Measurements on MnSe (F-43m) find a band gap of 3.4 eV (film). With hybrid DFT (HSE06), we obtain for zinc-blende MnSe a calculated lowest direct bandgap of 3.22 eV. Calculations on Zn₃BeO₄ (Cm) with hybrid DFT (HSE06) yield a calculated lowest direct bandgap of 3.23 eV and a D_calc of 5.30 g/cm3. With hybrid DFT (HSE06), we obtain for Cs2Mg3Te4 (Ibam) a calculated lowest direct bandgap of 3.40 eV. Calculations on MnBe₂P₂ (P4₂/nmc) with hybrid DFT (HSE06) yield a calculated lowest direct bandgap of 1.49 eV. With hybrid DFT (HSE06), we obtain for Lu4In2Se7 (P21/m) a calculated lowest direct bandgap of 1.20 eV. With hybrid DFT (HSE06), we obtain for CsSc₃Nb₂W₂O₁₆ (P2/c) a calculated lowest direct bandgap of 4.92 eV, a calculated E_g (with SOC) of 4.89 eV, a D_calc of 5.78 g/cm3 and an energy relative to competing phases of 41 meV per atom. With hybrid DFT (HSE06), we obtain for CuHg2AlTe4 (I-4) a calculated lowest direct bandgap of 1.02 eV and a calculated E_g (with SOC) of 0.77 eV. With hybrid DFT (HSE06), we obtain for Tm4MgC2S2Br2 (P-3m1) (remark: 4f levels left out) a calculated lowest direct bandgap of 1.53 eV and a calculated E_g (with SOC) of 1.32 eV. Calculations on OsPt₃Sb₃As₃Te₂ (P2₁) with hybrid DFT (HSE06) yield a calculated lowest direct bandgap of 0.59 eV and a calculated E_g (with SOC) of 0.47 eV. With hybrid DFT (HSE06), we obtain for ZnWN₂ (P6₃/mmc) a calculated lowest direct bandgap of 2.39 eV. Calculations on ZnGaIO₆ (P321) with hybrid DFT (HSE06) yield a calculated lowest direct bandgap of 3.04 eV and a calculated E_g (with SOC) of 3.04 eV. Calculations on Rb2SrXeO6 (Fm-3m) with hybrid DFT (HSE06) yield a calculated lowest direct bandgap of 3.79 eV and a calculated E_g (with SOC) of 3.79 eV. Calculations on Li₁₁Mg₂Ga₅Al₆O₂₄ (C2/m) with r2SCAN0 yield a calculated lowest direct bandgap of 8.33 eV, a D_calc of 4.27 g/cm3 and an energy relative to competing phases of 29 meV per atom. In experiments on KTaO3 (Pm-3m), the smallest direct gap is 4.15 eV (295 K, spectroscopic ellipsometry), the band gap is 3.5 eV (n-type) and the density is 7.022 g/cm³ (cubic perovskite, calculated from crystal structure). Calculations on cubic perovskite KTaO₃ with hybrid DFT (HSE06) yield a calculated lowest direct bandgap of 4.24 eV, a calculated E_g (with SOC) of 3.45 eV, a D_calc of 7.03 g/cm3 and an energy relative to competing phases of -65 meV per atom. As measured, CuAlTe2 (I-42d) has a band gap of 2.06 eV. Calculations on CuAlTe2 (P-4m2) with hybrid DFT (HSE06) yield a calculated lowest direct bandgap of 1.64 eV. With HSEsol, we obtain for BiTeOF7 (P-1) a calculated lowest direct bandgap of 5.51 eV, a calculated E_g (with SOC) of 5.32 eV, a D_calc of 4.66 g/cm3 and an energy relative to competing phases of 32 meV per atom. Calculations on CaCd(O₂)₂ (P2₁/c) with hybrid DFT (HSE06) yield a calculated lowest direct bandgap of 4.10 eV and a calculated E_g (with SOC) of 3.96 eV. Calculations on Al₃O₄(OH) (C2) with hybrid DFT (HSE06) yield a calculated lowest direct bandgap of 7.78 eV. Calculations on MgInSbTe (Pca2₁) with hybrid DFT (HSE06) yield a calculated lowest direct bandgap of 1.78 eV and a calculated E_g (with SOC) of 1.53 eV. Calculations on NaMgScMoO6 (C2) with hybrid DFT (HSE06) yield a calculated lowest direct bandgap of 4.05 eV. With hybrid DFT (HSE06), we obtain for GaAlTe₂ (P-1) a calculated lowest direct bandgap of 1.97 eV and a calculated E_g (with SOC) of 1.90 eV. With hybrid DFT (HSE06), we obtain for K₂CaSnSe₄ (I-42m) a calculated lowest direct bandgap of 2.95 eV. With r2SCAN+rVV10, we obtain for Y₂Ge₃Te₆ (C2/m) a calculated lowest direct bandgap of 1.11 eV. With hybrid DFT (HSE06), we obtain for rhombohedral perovskite HgTiO₃ (R3c) a calculated lowest direct bandgap of 2.82 eV and a calculated E_g (with SOC) of 2.76 eV.